According to DFT (r2SCAN), CsAsS₂ (space group R3m) has a net magnetic moment of 0.00 μB per atom. According to hybrid DFT (HSE06), K₃Sn₅Cl₃F₁₀ (space group Cmcm) has a calculated band gap of 3.99 eV. According to DFT (r2SCAN), YIr (space group P6₃/mmc) has a net magnetic moment of 0.00 μB per atom. At the DFT (r2SCAN) level, Sr2CuZnO4 (space group P4/mmm) shows a formation energy of -2.05 eV per atom. According to r2SCAN+U, MnWO₄ (space group I4₁md) has a largest atomic moment of 4.06 μB, a magnetisation of 0.00 T and a lead of parallel spins over the best other order of -11.8 meV per magnetic atom. When MnWO4 (P2/c) is measured, the ordered moment is 4.6 μB (for Mn, at a low temperature, by neutron powder diffraction, on a polycrystal). According to r2SCAN+rVV10, SeS (space group C2) (remark: the crystal is unstable) has an energy given off on taking up O2 of 3.26 eV per molecule. At the hybrid DFT (HSE06) level, CuInCl₄ (space group P4̄2c) shows a calculated band gap of 2.89 eV. At the hybrid DFT (HSE06) level, KInTe2 (space group I4/mcm) shows a calculated band gap of 1.77 eV. According to hybrid DFT (HSE06), RbCdSb (space group P63/mmc) has a calculated band gap of 0.75 eV. According to r2SCAN+rVV10, CsNbS₃ (space group Cmc2₁) has a formation energy of -1.33 eV per atom. At the DFT (PBE) level, B2 CoAl (space group Pm3̄m) shows a density of 6.15 g/cm³, an energy above competing phases of -174 meV/atom, a cohesive energy of 4.82 eV/atom and a states at Fermi level of 0.38 per eV per atom. Experiment gives it a density of 6.07 g/cm³ (pycnometric). According to DFT (r2SCAN), LaCoRuSi2 (space group I-4m2) has a formation energy of -0.79 eV per atom. According to DFT (PBE), FeSiS (space group P2₁/c) has a calculated band gap of 0.34 eV. At the DFT (PBE) level, CsH₄IF₄ (space group I4̄m2) shows a volume of 25.5 Å³ per atom. According to DFT (r2SCAN), GaPaCl6 (space group R3) has a calculated band gap of 2.15 eV. At the DFT (PBE) level, ZnRh2O4 (space group Fd-3m) shows a formation energy of -0.91 eV per atom. According to DFT (r2SCAN), NaBaAlTe₃ (space group Cmcm) (spin-unpolarized) has a density of 4.61 g/cm³ and a cohesive energy of 3.49 eV/atom. According to DFT (r2SCAN), CsGdAlCl₇ (space group R3̄) has a volume of 36.2 Å³ per atom. At the r2SCAN+U level, RbCuCrF6 (space group C2) shows a calculated least direct gap of 1.10 eV. At the DFT (r2SCAN) level, SrMnIrO₆ (space group Pna2₁) shows a largest atomic moment of 2.37 μB and a magnetisation of 0.00 T. According to hybrid DFT (HSE06), β-NaFeO2-type LiGaS₂ has a calculated band gap of 4.24 eV. In experiments on LiGaS2 (Pna21), the band gap is 4.15 eV. At the DFT (r2SCAN) level, tetragonal Bi₄Ti₃O₁₂ shows a volume of 12.5 Å³ per atom. Experimentally, Bi4Ti3O12 (Fmmm) has a volume of 12.97 Å³/atom (diffraction). According to DFT (r2SCAN), Gd₃MgPtAu (space group P3m1) has a volume of 23.9 Å³ per atom. At the DFT (r2SCAN) level, La₂Rh₁₇ (space group R3̄m) shows a formation energy of -0.16 eV per atom.